First-principles data

| formula | symmetry | system | method | volume [Å³ per atom] | observed |
|---|---|---|---|---|---|
| Na | Im-3m | +1% biaxial strain in the (110) plane | rVV10 | 35.0 | unstrained Na (Im-3m): volume = 39.49 Å³/atom (293 K, diffraction) |